First-principles data

When Sr2La2NiW2O12 (R-3) at ambient pressure is measured, the ordered moment is 1.84 μB (for Ni, 1.7 K, neutron powder diffraction). When Sr$_{2}$La$_{2}$NiW$_{2}$O$_{12}$ (space group R$\bar{3}$m) (under 20 GPa) is calculated with HSE06 hybrid DFT, the largest spin moment on one atom is 1.667 μB.

We ran r2SCAN meta-GGA on TiRh$_{7}$ (space group Fm$\bar{3}$m) ((110) in-plane biaxial strain of -1%) and found that its theoretical band gap is 0.00 eV.

We ran SevenNet-0 (machine-learned potential) on K2AgCuTe2 (space group P-6m2) and found that its elastic constant C44 is 7.81 GPa, its Poisson's ratio (Hill average) is 0.300, its longitudinal speed of sound in a polycrystal is 3.080 km/s, its transverse speed of sound in a polycrystal is 1.645 km/s and its elastic Debye temperature is 172.9 K.

We ran r2SCAN meta-GGA on Ni$_{9}$ZnSb$_{2}$ (space group I4/mmm) (I4/mmm configuration, 56% heteroatomic pairs) and found that its density of states within about 0.4 eV of the Fermi level is 0.775 states/eV per atom and its energy relative to the P4/mmm order is 0.280 meV/atom.

When Al$_{2}$GaP$_{2}$As (space group I4mm) is calculated with DFT-LDA, the volume is 16.7 Å³ per atom.

When Cu$_{3}$Ag$_{2}$In (space group C2) is calculated with DFT (PBEsol), the density is 9.809 g/cm³, the mean distance to the nearest neighbour is 2.567 Å, the lattice constant a is 9.119 Å, the lattice constant b is 4.436 Å, the lattice constant c is 5.301 Å and the β of the conventional cell is 124.6 °.

When NbW (space group Amm2) (under uniaxial strain of -0.8% in the [001] direction) is calculated with MACE-MPA-0 (machine-learned potential), the volume is 17.0 Å³ per atom.

We ran DFT (PBEsol) on RhCo2Pt2Al5 (space group P4/mmm) and found that its energy of formation is -0.83 eV per atom.

We ran N12 on FePt$_{4}$PdAs (space group P4/mmm) and found that its net moment is 0.00 μB per atom.

When Hg$_{3}$Zn$_{5}$S$_{6}$Te$_{2}$ (space group P3m1) is calculated with Stillinger-Weber (force field), the bulk modulus is 89 GPa.

We ran BEEF-vdW on scheelite LuNbO4 (space group I41/a) and found that its energy of formation is -3.21 eV per atom.

When ScMnSi (space group P4/nmm) is calculated with HSE06 hybrid DFT, the theoretical band gap is 0.00 eV.

We ran rVV10 on Sc$_{5}$Pb$_{4}$ (space group C2/m) and found that its density of states within about 0.2 eV of the Fermi level is 0.780 states/eV per atom.

We ran r2SCAN meta-GGA on MgZnO2 (space group Cm) (-1.6% biaxial strain in the (001) plane) and found that its longest distance from Zn to its first shell of neighbours is 1.991 Å and its strain normal to the (001) plane is 1.691 %.

When Hf2VGe2 (space group P4/mbm) is calculated with optB88-vdW, the theoretical band gap is 0.00 eV.

In the lab, TaTe2 (C2/m) shows a volume of 26.32 Å³/atom (diffraction). When TaTe$_{2}$ (space group P6$_{3}$/mmc) is calculated with rev-vdW-DF2, the volume is 26.6 Å³ per atom.